Simulation summary

compound  space group  functional  result  lab value
Br₃NW  #11  r2SCAN+rVV10  V/N 28.1 A^3/atom  -
As2O3  P212121  r2SCAN+D4  V/N 17.1 A^3/atom  As2O3 (P21/c): volume = 15.30 Å³/atom (diffraction)
Cl₂FY  #194  rev-vdW-DF2  D_calc 3.49 g/cc; energy relative to competing phases 21 meV/atom  -
CGe₂Mo₃Ti₃  #189  DFT (r2SCAN)  V/N 14.2 A^3/atom  -